{"formula": "tetragonal BeCu2Cl4", "sg": "I-42m", "xc": "GGA-PBEsol", "orientationally averaged effective hole mass (harmonic average) [m0]": 1.835, "Hill shear modulus [GPa]": 13.67, "Hill-averaged Young's modulus [GPa]": 36.07, "C11 [GPa]": 43.19, "C12 [GPa]": 21.66, "C13 [GPa]": 31.31}
{"formula": "tetragonal Ag2InBO4", "sg": "I-4", "xc": "SevenNet-0 (machine-learned potential)", "remark": "doubtful: the cell is unstable against strain in DFT", "Hill shear modulus [GPa]": 9.89, "Hill-averaged Young's modulus [GPa]": 28.87, "C11 [GPa]": 146.6, "C12 [GPa]": 109.2, "C13 [GPa]": 107.3, "C33 [GPa]": 130.5}
{"formula": "Al3B2As5", "sg": "Imm2", "xc": "HSE", "computed electronic band gap [eV]": 1.37}
{"formula": "monoclinic TaOI2", "sg": "C2/m", "observed": "volume = 26.61 Å³/atom (293 K, diffraction)", "xc": "r2SCAN+D3(BJ)", "atomic volume [Å^3/atom]": 27.0}
{"formula": "hexagonal Fe3Pt3Sb2As", "sg": "P-6", "case": "lattice fixed to that of Fe3Ni3Sb2As", "xc": "GGA-PBEsol", "remark": "without LO-TO splitting", "maximum zone-center phonon frequency (no LO-TO splitting) [1/cm]": 384}
{"formula": "rhombohedral RbKBr2", "sg": "R-3m", "xc": "LDA", "remark": "without LO-TO splitting", "maximum zone-center phonon frequency (no LO-TO splitting) [1/cm]": 137}
{"formula": "orthorhombic MgZn3STe3", "sg": "Amm2", "xc": "r²SCAN", "orientationally averaged effective hole mass (harmonic average) [m0]": 0.311}
{"formula": "orthorhombic GaAl3P3N", "sg": "Pmm2", "xc": "OFR2", "atomic volume [Å^3/atom]": 17.2}
{"formula": "YPt2In", "sg": "Fm-3m", "xc": "SevenNet-0 (machine-learned potential)", "formation enthalpy [eV/atom]": -0.91}
{"formula": "hexagonal Zr2Cu2GaAl", "sg": "P-6m2", "xc": "MACE-MPA-0 (machine-learned potential)", "remark": "without LO-TO splitting", "maximum zone-center phonon frequency (no LO-TO splitting) [1/cm]": 320}
{"formula": "hexagonal Ti3Cd", "sg": "P6_3/mmc", "xc": "r²SCAN", "density [g/cm3]": 5.978, "average nearest-neighbor distance ⟨dNN⟩ [angstrom]": 2.915, "length of lattice vector a [angstrom]": 5.841, "unit-cell parameter c [angstrom]": 4.814, "Cd-site bond length averaged over the 12 nearest neighbours [angstrom]": 2.931}
{"formula": "Rb2NaLiS2", "sg": "P-4m2", "xc": "HSE", "computed electronic band gap [eV]": 3.73}
{"formula": "monoclinic Zn2SiGeN4", "sg": "Pc", "xc": "GGA-PBEsol", "static dielectric constant κ": 10.1}
{"formula": "ScInAlN3", "sg": "P3m1", "xc": "LAK", "effective mass of electrons [m0]": 0.61}
{"formula": "Rb4KH5", "sg": "R-3m", "case": "-3% biaxial strain in the (0001) plane", "xc": "HSE", "computed minimum direct energy gap [eV]": 3.973}
{"formula": "orthorhombic NbMo2VSi4", "sg": "Pmm2", "xc": "HSEsol+SOC", "density of states N(E) averaged over approximately EF ± 0.2 eV [states/eV per atom]": 0.400}